Computed values

Calculations on a nanosheet of ordered Sn0.5Ge0.5Sb2Te4 (uniaxial ε = -1% along the shortest lattice translation) with DFT-PBE yield an ionization energy of 4.71 eV.

With DFT-PBEsol, we obtain for L12 Pd3Fe a volume of 14.1 Å³/atom.

Calculations on V3S4Se2 in P-3m1, trigonal with rVV10 yield a lowest optical phonon at the zone centre (negative if imaginary) of 24.31 cm⁻¹.

Calculations on chalcopyrite silver selenogallate (P = 1.5 GPa) with DFT-PBEsol yield a lattice constant a of 5.888 Å, a lattice constant c of 11.04 Å, a density of 5.824 g/cm³, a mean distance to the nearest neighbour of 2.460 Å and a mean distance from the Ga site to its 4 nearest neighbours of 2.420 Å. In the lab, AgGaSe2 (chalcopyrite, I-42d) at ambient pressure shows a = 5.985, c = 10.9 Å (298 K) and a density of 5.84 g/cm³ (X-ray).

With MACE-MPA-0 (machine-learned potential), we obtain for HfWCAl in R3m, rhombohedral a lowest optical phonon at the zone centre (negative if imaginary) of 110.6 cm⁻¹.

With DFT-PBEsol, we obtain for corundum-type diindium trioxide in R-3c, rhombohedral (+1% isotropic strain within the (11-20) plane) a lattice constant a of 5.547 Å, a lattice constant c of 14.70 Å, a density of 7.135 g/cm³, a mean distance to the nearest neighbour of 2.135 Å, a shortest distance from In to its first shell of neighbours of 2.132 Å and a longest distance from In to its first shell of neighbours of 2.278 Å. Experimentally, unstrained In2O3 (corundum type, R-3c) has a density of 7.31 g/cm³ (calculated from cell). Experimentally, unstrained In2O3 (α, corundum, R-3c) has a = 5.487, c = 14.51 Å.

With DFT-PBEsol, we obtain for cubic zirconium(IV) oxide a volume of 10.8 Å³/atom. Experiment gives it a volume of 11.34 Å³/atom (diffraction).

Calculations on cubic tungstia with DFT-PBEsol (remark: doubtful) yield a lowest optical phonon at the zone centre (negative if imaginary) of -300.3 cm⁻¹.

With mBJ, we obtain for copper(I) chromite in C2/m, monoclinic a largest spin moment on one atom of 2.733 μB. Experiment gives CuCrO2 (R-3m) an ordered moment of 2.8 μB (single crystal, for Cr, 5 K, neutron diffraction).

With Vashishta (force field), we obtain for 4H-carborundum in P63mc, hexagonal (+2.4% axial strain along [1-100] at fixed cross-section) a lowest optical phonon at the zone centre (negative if imaginary) of 180.1 cm⁻¹.

Calculations on Sm2TiAlO6 in P4/mmm, tetragonal with SevenNet-l3i5 (machine-learned potential) yield a formation energy of -3.11 eV/atom.

With DFT-HSE06, we obtain for BaCd2P2 in P-3m1, trigonal a calculated smallest direct gap of 1.509 eV. When BaCd2P2 (P-3m1) is measured, the band gap is 1.46 eV (powder, photoluminescence).

With DFT-PBE, we obtain for ordered Mg0.5Cd0.25Zn0.25O in Pm, monoclinic (-1.6% isotropic strain within the (001) plane) a longest distance from Zn to its first shell of neighbours of 2.041 Å and a strain normal to the (001) plane of 1.664 %.

Calculations on ordered Sn0.25Si0.75O2 in Pmm2, orthorhombic with DFT-r2SCAN yield a mean electron effective mass of 0.35 m_e.

Calculations on Zr2PtNiSi2 in P21/m with DFT-PBEsol yield a density of states within about 0.4 eV of the Fermi level of 0.414 states/eV per atom.

With DFT-r2SCAN, we obtain for Zn2SeTe in Pm a formation energy of -0.69 eV/atom.

Calculations on Si8C5Ge3 in Cm, monoclinic with DFT-PBEsol yield a density of states within about 0.4 eV of the Fermi level of 0.136 states/eV per atom.

With DFT-PBEsol, we obtain for ordered Ge0.5Si0.5C in R3m, rhombohedral (in the SnSiC2 lattice) a lowest optical phonon at the zone centre (negative if imaginary) of 201.7 cm⁻¹.

Calculations on wurtzite Si0.5Ge0.5 in P63mc, hexagonal with DFT-PBEsol yield a volume of 21.2 Å³/atom.

With B3LYP, we obtain for ordered InP0.5As0.5 in P-4m2, tetragonal a calculated smallest direct gap of 1.094 eV.

With PET-MAD-S 1.6 (machine-learned potential), we obtain for PbGe7 in Pmm2, orthorhombic a bulk modulus of 55 GPa.

With revPBE, we obtain for WN in P63mc (remark: doubtful: it includes the strain energy of another functional's geometry) a formation energy of 0.04 eV/atom. Measurements on WN (phase not stated) find a formation enthalpy of -24 kJ/mol.

Calculations on ordered Mo0.5W0.5S2 in Cm, monoclinic with PBE+D3(BJ) yield a density of 6.537 g/cm³, a mean distance to the nearest neighbour of 2.402 Å, a lattice constant a of 12.16 Å, a lattice constant b of 3.155 Å, a lattice constant c of 5.466 Å and a β of the conventional cell of 98.61 °.

With DFT-PBE, we obtain for Al5P3As2 in R3m (+2% uniaxial strain along [0001]) a lattice constant a of 3.941 Å, a lattice constant c of 49.43 Å, a density of 2.830 g/cm³, a mean distance to the nearest neighbour of 2.424 Å, a shortest distance from As to its first shell of neighbours of 2.450 Å and a longest distance from As to its first shell of neighbours of 2.505 Å.